Computed values

Task: estimate the DFT-PBEsol result for Sc$_{2}$Sr$_{3}$O$_{6}$ (I4/mmm).
Answer: static dielectric constant κ 30.2

Q: What does DFT-PBEsol give for Sc2Hf2O7 (C2/m)?
A: The static dielectric constant κ is 14.2.

Task: estimate the DFT-r2SCAN result for Al$_{4}$InSbP$_{4}$ (Cm).
Answer: static dielectric constant κ 10.7

Q: What does DFT-r2SCAN give for tricalcium tungstate (P2$_{1}$/c)?
A: The static dielectric constant κ is 23.9.
Measurements on Ca3WO6 (P21/c) find a static permittivity of 15.3 (polycrystal, microwave dielectric measurement).

Q: What does DFT-r2SCAN give for TaAsO5 (P4/nmm) (-2.4% uniaxial strain along [110])?
A: The static dielectric constant κ is 13.9.

Task: estimate the PBEsol+D3(BJ) result for hexagonal zinc selenide (biaxially strained by -4.5% in the (10-10) plane).
Answer: static dielectric constant κ 9.4
As measured, unstrained ZnSe (F-43m) has a static permittivity of 9.1 (unclamped).

Q: What does DFT-r2SCAN give for ScSr$_{2}$O$_{3}$Cl (P4/nmm)?
A: The static dielectric constant κ is 25.8.

Task: estimate the DFT-r2SCAN result for Cs2CaCl2I2 (I4/mmm) (+3% uniaxial strain along [100], other dimensions held).
Answer: static dielectric constant κ 6.4

Task: estimate the SOGGA result for tetragonal germanium dioxide.
Answer: static dielectric constant κ 13.9
As measured, it has a static permittivity of 14.5 (single crystal, in the basal plane, infrared reflectance).

Q: What does DFT-PBEsol give for Li$_{6}$Br$_{2}$ICl$_{3}$ (P1)?
A: The static dielectric constant κ is 4.9.

Task: estimate the DFT-r2SCAN result for Li$_{6}$OTe$_{2}$ (P-3m1).
Answer: static dielectric constant κ 17.3

Task: estimate the DFT-PBEsol result for Al$_{2}$BeTeSe$_{3}$ (P1).
Answer: static dielectric constant κ 9.3

Task: estimate the DFT-PBEsol result for AlGa$_{6}$LaN$_{8}$ (P-42m).
Answer: static dielectric constant κ 13.0

Q: What does DFT-PBEsol give for ZrRb$_{2}$Cl$_{2}$Br$_{4}$ (C2/m) (at the lattice parameters of Rb$_{2}$TiCl$_{2}$Br$_{4}$)?
A: The static dielectric constant κ is 9.3.

Q: What does DFT-PBEsol give for YPdP (F-43m) (remark: doubtful)?
A: The static dielectric constant κ is 18.7.

Task: estimate the DFT-PBEsol result for ordered Cd$_{0.25}$Zn$_{0.75}$Te (Pm) (at the lattice parameters of MgZn$_{3}$Te$_{4}$) (remark: doubtful).
Answer: static dielectric constant κ 11.2